Calculated properties

We ran r²SCAN on Cr2WTa in Fm-3m and found that its ΔHf is 0.10 eV atom⁻¹.

When Cu2AgPt in P4mm is calculated with optB86b-vdW, the V/N is 13.9 Å³ per atom.

When IrRuHfY in I4/mmm is calculated with OFR2, the density of states N(E) averaged over approximately EF ± 0.4 eV is 0.392 states/eV per atom.

When HfTiN2S in I4mm (-0.5% biaxial strain in the (001) plane) is calculated with r²SCAN, the lowest zone-center optical phonon frequency (negative if imaginary) is 58.72 1/cm.

When CdTiSeO6 in P312 is calculated with GGA-PBEsol, the compression modulus is 130 GPa.

We ran GGA-PBEsol on CdCsSb in P63/mmc and found that its lowest zone-center optical phonon frequency (negative if imaginary) is 30.20 1/cm.

When SnPd2La2 in Immm is calculated with HSE06, the lowest zone-center optical phonon frequency (negative if imaginary) is 81.71 1/cm.

When Zn2CdTeO6 in R3 is calculated with GGA-PBEsol (remark: doubtful), the hole effective mass (harmonic mean over directions) is 1.865 m_e.

We ran vdW-DF3-opt2 on rhombohedral antimony in R-3m (remark: without LO-TO splitting) and found that its highest phonon wavenumber at q = 0 (without LO–TO splitting) is 146 1/cm. Experiment gives it a highest zone-centre phonon of 150.8 cm⁻¹ (single crystal, 290 K, femtosecond pump-probe reflectivity).

We ran MACE-MPA-0 (machine-learned potential) on Rb2SeCl4IBr in I4mm and found that its V/N is 34.9 Å³ per atom.

When AlLuY2S6 in R3 is calculated with r²SCAN, the V/N is 22.6 Å³ per atom.

We ran r²SCAN on Cu2GeS3 in Imm2 (+2.4% uniaxial strain along [001]) and found that its cell length a is 3.707 Å, its b is 11.03 Å, its length of lattice vector c is 5.403 Å, its crystal density is 4.450 g cm⁻³, its mean nearest-neighbour distance is 2.251 Å and its smallest first-neighbour distance of copper is 2.281 Å. When unstrained Cu2GeS3 (low-temperature) is measured, the density is 4.46 g/cm³.

We ran GGA-PBEsol on AlAgGeS4 in I-4 and found that its ΔHf is -0.58 eV atom⁻¹.

We ran MS-B86bl on Lu2N in P-3m1 and found that its calculated Eg is 0.00 eV.

We ran r²SCAN on LuSbSe in I4/mmm (fixed ScSbSe cell) (remark: doubtful: differences from other cells or methods may come from unequal k-meshes, smearings or other settings) and found that its lowest zone-center optical phonon frequency (negative if imaginary) is 31.64 1/cm.

When Ta2N (ditantalum nitride) in P63/mmc is calculated with r2SCAN+rVV10, the density of states N(E) averaged over approximately EF ± 0.2 eV is 0.477 states/eV per atom.

When SnGe4SSe4 in R3m (under uniaxial strain of -3% in the [0001] direction, other dimensions fixed) is calculated with GGA-PBEsol (remark: doubtful: it relaxed to a cell whose proportions differ from the given one's by over 8%), the strain energy is 3.998 meV per atom and the σ_uniaxial (tensile > 0) is -2.021 GPa.

We ran GGA-PBEsol on AgBSe2 in I-42d (remark: doubtful) and found that its hole effective mass (harmonic mean over directions) is 0.324 m_e.

We ran GGA-PBEsol on SnHgCu2Se2Te2 in C2 and found that its V/N is 26.7 Å³ per atom.

We ran r²SCAN on MoTiN in Pmn21 and found that its electron-phonon coupling strength λ is 0.486 and its 300 K electron mean free path is 4.352 nm.

When RuPdCaGe2 in I-4m2 is calculated with PET-OMat-S (machine-learned potential), the compression modulus is 98 GPa.

When Mg2Be2SeTe3 in R3m is calculated with HSE06, the calculated Eg is 2.73 eV.

When CuKTe in P-6m2 is calculated with GGA-PBEsol, the elastic stiffness c13 is 9.74 GPa, the elastic stiffness c33 is 39.05 GPa, the elastic stiffness c44 is 12.27 GPa, the Hill-averaged Poisson ratio is 0.252, the longitudinal wave velocity of the polycrystalline aggregate is 3.629 km/s and the polycrystalline shear wave velocity is 2.090 km/s.

When Pd2Ti in I4/mmm (ε_[100] = +1%, uniaxial) is calculated with LDA, the V/N is 14.4 Å³ per atom.